Simulation summary

HSE06 hybrid DFT predicts that a nearest-neighbor Ge_Al–V_O pair in α-Al2O3 (space group R-3c, no. 167) (charge 0, spin 1/2, about C1 symmetry, nucleus: Al with 5 O at 1.85 to 1.97 Å, 2.91 Å from the atom with the most spin) (remark: the sign means little, as η is near 1) has a quadrupole coupling eQVzz/h of ²⁷Al of 2.18 MHz and a field-gradient asymmetry η of 0.94. r2SCAN meta-GGA gives titanium nitride (TiN) (space group Fm-3m, no. 225) (in uniaxial strain normal to (100), lateral lattice held) a true tensile stress (at 1.2% tensile strain) of 7.03 GPa, a true tensile stress (at 3% tensile strain) of 15.6 GPa and a true tensile stress (at 6% tensile strain) of 26.1 GPa. r2SCAN meta-GGA predicts that H at an interstitial site in amorphous In-Ga-Zn oxide (In:Ga:Zn = 1:3:6 at. ratio) (mean over O sites bonded to 1 In + 3 Zn) (remark: a learned potential made the glass; not checked against measurements) has an energy relative to the average O site (charge +1) of -0.11 eV. r2SCAN-D4/SMD//B3LYP-D4 with 12 explicit outer waters gives the aqueous equilibrium [VO2(C2H4O2)(H2O)3]⁺ ⇌ [VO(C2H3O2)(OH)2(H2O)] + H2O + H⁺ (ligand, in any protonation state: acetate) (remark: the same calculation in ωB97M-V/SMD missed its lab check; the method's mean absolute error on like measurements is 2.6 log units) a pKa at 25 °C of 0.0. rev-vdW-DF2 on r2SCAN+rVV10 geometries gives one Mn atom on free-standing graphene with a six-atom hole (one ring) whose 6 rim atoms are replaced by O (remark: not checked against measurements) a barrier to pass through the sheet from where it lands of 1.07 eV. r2SCAN-D4/SMD//B3LYP-D4 gives the aqueous cleavage of the Si-Si bond of SiH2(SiH3)-SiH3 (a cluster model of silicon) by NH2O⁻ (3 further explicit waters, etchant at 1 mol/L, associative path) (remark: this method missed its lab check) a Gibbs energy barrier at 25 °C (largest rise from the reactants or any minimum reached first) of 64.9 kJ/mol and a log10 of the Eyring rate per bond in s⁻¹ (25 °C, 1 mol/L of etchant) of 1.4. HSE06+rVV10 on r2SCAN+rVV10 geometries predicts that one Cu atom on a free-standing trigonal-prismatic (1H) WS2 monolayer with two adjacent S top-bottom pairs missing (where it lands, in a periodic sheet of 77 atoms) has a highest filled level relative to the vacuum (on the atom's side) of -5.57 eV and a lowest empty level relative to the vacuum (on the atom's side) of -4.71 eV. RPBE predicts that Cu at the Σ5 (310)[001] symmetric tilt grain boundary in fcc Rh (one solute atom per 0.91 nm²) (remark: only its sign in r2SCAN was checked against measurements) has a Rice-Wang change in the work of separation per solute atom (negative if embrittling) (solute left where the cleavage finds it) of -0.09 eV. r2SCAN meta-GGA gives a Ga atom (neighbours O at 1.84, 1.88, 1.88 and 1.90 Å; nearest metal Ga at 3.07 Å; 4.72 Å from the defect) at an O vacancy (charge +1; the missing O was bonded to 3 Ga; nearest metals Ga at 1.8 Å, Ga at 2.5 Å, Ga at 2.7 Å, In at 3.0 Å and Ga at 3.3 Å) in indium gallium oxide (amorphous, 1 In per 1 Ga) (remark: a learned potential made the glass; it may ionize in a larger cell; this form is never the stable one in HSE06) a net s spin on the atom (in its PAW sphere) of 0.008 electrons, a net p spin on the atom (in its PAW sphere) of 0.004 electrons and a net d spin on the atom (in its PAW sphere) of 0.001 electrons. HSE06 on r2SCAN+rVV10 geometries predicts that a free-standing (110) slab of tetragonal (P42/nmc) Hf0.5Zr0.5O2 with 6 cation layers (indexed on a 3.6 × 3.6 × 5.2 Å cell, Hf and Zr in alternate planes, at -1.5% biaxial strain, bare) (remark: not checked against measurements; it may have no barrier to the lower form; only metastable; the k-mesh can miss a band edge) has an electron affinity (from the bulk band edge, mean of both faces) of 3.13 eV. HSE06 (partly with r2SCAN force constants) + T-matrix and Boltzmann transport predicts that Ge on In's site in bixbyite In2O3 (space group Ia-3) (S6-symmetric In site, charge +1, no free-carrier scattering) (remark: the same calculation in r2SCAN missed its lab check on dopants that give free carriers; the defect's scattering is probably a little low) has a lattice thermal conductivity at 300 K (1e17 defects/cm³) of 12.8 W/(m K), a lattice thermal conductivity at 300 K (1e18 defects/cm³) of 12.8 W/(m K), a lattice thermal conductivity at 300 K (1e19 defects/cm³) of 12.7 W/(m K), a lattice thermal conductivity at 300 K (1e20 defects/cm³) of 12.2 W/(m K) and a lattice thermal conductivity at 300 K (1e21 defects/cm³) of 9.83 W/(m K). r2SCAN meta-GGA gives barium rhodium germanide (Ba3Rh4Ge16) (space group I4/mmm, no. 139) a lattice constant a of 6.568 Å and a lattice constant c of 22.182 Å. Experiment gives it a = 6.564, c = 22.037 Å (293 K, diffraction). r2SCAN+rVV10 gives one Ta atom on a free-standing octahedral (1T) HfS2 monolayer missing one S atom from the upper face and a nearest S atom from the lower face (where it lands) (remark: the spin state depends on the k-mesh) a Hirshfeld moment of Ta of 0.06 μB and a net spin moment of 1 μB. LAK + Boltzmann transport with a constant mean free path predicts that platinum bismuth sulfide (Pt3Bi2S2) (space group I213, no. 199) (r2SCAN structure) (remark: not checked against measurements) has a transverse orbital magnetoresistance Δρ/ρ (averaged over three axes, with field times mean free path at 100 T nm) of 1.3 %, a transverse orbital magnetoresistance Δρ/ρ (averaged over three axes, with field times mean free path at 1000 T nm) of 50 %, a longitudinal orbital magnetoresistance Δρ/ρ (averaged over three axes, with field times mean free path at 100 T nm) of 0.63 % and a longitudinal orbital magnetoresistance Δρ/ρ (averaged over three axes, with field times mean free path at 1000 T nm) of 21 %. transition-state theory on HSE06-D3(BJ)//r2SCAN+rVV10 predicts that the reaction O-[C6H11]* + MoO2Cl2 → O-MoOCl2(O[C6H11])* at a full inhibitor layer of 3-hexyne (bound by hexyne + H* → C6H11*; 2.7 per nm²), less one molecule per cell, on amorphous TiO2 with 4.1×10¹⁴ OH/cm² (1.46 nm² cell, gas at 10 Pa) (remark: not checked against measurements; one patch of a glass that a learned potential made; with estimated vibrations) has a log10 of the rate constant of the reaction from the adsorbed state in s⁻¹ (400 °C) of 1.3. r2SCAN+rVV10 predicts that monoclinic (P21/c) HfO2 with Te on 3.12% of the cation sites (stress-free, one quasi-random Hf31TeO64 cell) (remark: not checked against measurements) has a Hill bulk modulus of 196 GPa and a Hill shear modulus of 101 GPa. rev-vdW-DF2 gives MoO2Cl2(ads) → MoOCl2(ads) + O(ads) on the Mo(110) surface (remark: this method puts whole depositions too far uphill) a reaction energy (each species adsorbed separately) of -0.33 eV. r2SCAN meta-GGA gives a Ga atom (bonded to 4 O; 3.86 Å from the defect) at interstitial H (charge -1; as H on metal; nearest metals Zn at 1.8 Å, In at 1.9 Å, Zn at 2.8 Å, Ga at 3.0 Å and Zn at 3.2 Å) in amorphous In-Ga-Zn oxide (In:Ga:Zn = 1:2:1) (remark: not checked against measurements; a learned potential made the glass; usually not the lowest form at this charge; includes a lasting rearrangement of the glass; without the cell's charged background, about 0.2 eV higher per unit of positive charge; with the core hole its sign may differ) an initial-state Ga 1s binding-energy shift (relative to its element's mean in the defect-free film) of -0.23 eV and an initial-state Ga 1s binding-energy shift (relative to the same atom without the defect) of -0.04 eV. B2GP-PLYP-D3(BJ)//ωB97X-D3(BJ) gives the gas-phase electron-impact dissociative ionization GeH2(SiH3) + e⁻ → H⁺ + GeH(SiH3) + 2e⁻ (remark: not checked against measurements) a thermochemical threshold energy at 0 K of 16.11 eV. CCSD(T)//PBE0-D3(BJ) gives the gas-phase reaction MnBr → Mn + Br a bond dissociation enthalpy at 298 K of 279.3 kJ/mol. LAK on r2SCAN geometries gives a Ga atom (with a share of the trapped electrons; neighbours O at 1.85, 2.04 and 2.09 Å; nearest metal Zn at 2.61 Å; 1.56 Å from the defect) at an O vacancy holding one H (charge -1; as H on metal; the missing O was bonded to 2 Ga and 1 Zn; nearest metals Ga at 1.6 Å, Zn at 1.7 Å, Ga at 2.1 Å, Ga at 3.1 Å and Zn at 3.5 Å) in InGaZnO4 quenched into the amorphous state at 3 K ps⁻¹ (remark: such values missed their lab check; a learned potential made the glass; it may ionize in a larger cell; metals trap two of the electrons, and in HSE06 such forms are almost never as stable as charge +1) a quadrupole coupling C_Q of ⁷¹Ga of -31.0 MHz and a field-gradient asymmetry η of 0.79. binary-encounter-Bethe (BEB) theory on Hartree-Fock orbitals with an ωB97M-V threshold predicts that gaseous PHF (name: fluorohydridophosphorus) (remark: not checked against measurements) has a peak total electron-impact ionization cross section of 4.53 Å² and an electron energy at the peak of the ionization cross section of 78 eV. HISS gives a nearest-neighbor Sb_Ge–V_Ge pair in diamond-cubic Ge (space group Fd-3m, no. 227) (net spin 1 μB at charge -2 and 0 μB at charge -3) (remark: such barriers missed their lab check, and real ones can be far lower) a classical capture barrier from the configuration-coordinate curves (electron capture at charge -2) of 0.07 eV and a Marcus capture barrier (electron capture at charge -2) of 0.10 eV. DD-PBE0 gives O-vacancy defect in an a-In-Ga-O film composition of In:Ga = 2:1 (atomic) (180-atom sample no. 8, Fermi level at the conduction band minimum, against ½O2) (remark: a learned potential made the glass; not checked against measurements) a formation energy at the most stable site (charge +2) of 1.66 eV and a formation energy at the most stable site (charge 0) of 2.24 eV. RPBE ΔSCF on r2SCAN+rVV10 geometries gives a C atom (bonded to 3 H and N; C-N 1.47 Å; one of 6 alike) of intact adsorbed Ti(NMe2)4 on clean RuAl(110) slab (coverage 1.00 per nm²) (remark: not checked against measurements) a core-level C 1s binding-energy shift (relative to C bonded to 3 H and N in gaseous Ti(NMe2)4, after adding the adsorbate-free surface's work function) of -0.83 eV. DD-PBE0 on HSE06 geometries gives a nearest-neighbor Au_Si–B_Si pair in diamond cubic Si (charge 0, spin 1, about C1 symmetry, nucleus: Si with 3 Si at 2.34 to 2.38 Å and 1 Au at 2.48 Å, 4.06 Å from the atom with the most spin) (remark: the ground state is unsure; the isotropic part lacks core polarization) an isotropic ²⁹Si hyperfine coupling a of -45.3 MHz and an axial ²⁹Si hyperfine coupling b (A∥ = a + 2b) of -10.6 MHz. ωB97M-V//r2SCAN+rVV10 predicts that the reaction O-H* + Hf(NEtMe)4 → O-Hf(NEtMe)3* + HNEtMe (first ligand exchange) on hydroxylated monoclinic ZrO2(-111), with 4.5 bridging OH per nm² (1.33 nm² cell) (remark: r2SCAN+rVV10 missed its lab check on barriers) has an overall barrier (largest rise from any state to a later one, desorption included) of 0.60 eV. HSE06 on r2SCAN geometries gives an O atom (bonded to 3 Ga; 3.56 Å from the defect) at an O vacancy (charge 0; the missing O was bonded to 3 Ga; nearest metals Ga at 1.4 Å, Ga at 1.6 Å, Ga at 2.1 Å, Ga at 2.8 Å and Ga at 3.4 Å) in In-Ga-Zn oxide (amorphous, 1:4:1 metal atomic ratio) (remark: such values missed their lab check; a learned potential made the glass) a quadrupole coupling C_Q of ¹⁷O of 6.07 MHz. binary-encounter-Bethe (BEB) theory on Hartree-Fock orbitals with an ωB97M-V threshold predicts that gaseous c-C4H2F6 (name: 1,1,2,2,3,3-hexafluorocyclobutane) (remark: not checked against measurements; its ionization threshold is unsure) has a total electron-impact ionization cross section at 100 eV of 11.4 Å², a total electron-impact ionization cross section at 200 eV of 10.7 Å², a total electron-impact ionization cross section at 500 eV of 7.11 Å² and a total electron-impact ionization cross section at 1000 eV of 4.54 Å². rev-vdW-DF2//r2SCAN+rVV10 predicts that SiH(NMe2)3 adsorbed on bare bixbyite Y2O3(111) (coverage 0.52 per nm², reacted: split into SiC6H18N3 (on O and Y) and H (on Y), 1 Si-H bond opened) (remark: not checked against measurements; other products may be lower) has a reactive adsorption energy from the gas (negative if exothermic) of -2.16 eV. r2SCAN meta-GGA predicts that an In atom (bonded to 6 O at 2.08 to 2.56 Å) in In-Ga-Zn oxide (amorphous, 3:1:2 metal atomic ratio) (defect-free, quenched sample 4) (remark: such values missed their lab check, which had only other elements; a learned potential made the glass) has a quadrupole coupling C_Q of ¹¹⁵In of -198 MHz and a field-gradient asymmetry η of 0.31. r2SCAN+rVV10 predicts that w-GaN:Gd with Gd at 50% of cation sites (stress-free, one quasi-random Ga24Gd24N48 cell, uniform polarization reversal through the layered hexagonal structure) (remark: not checked against measurements) has a switching barrier of 172.3 meV per formula unit and an energy of the reversed state relative to the start, with the dopants left in place of 14.2 meV per formula unit.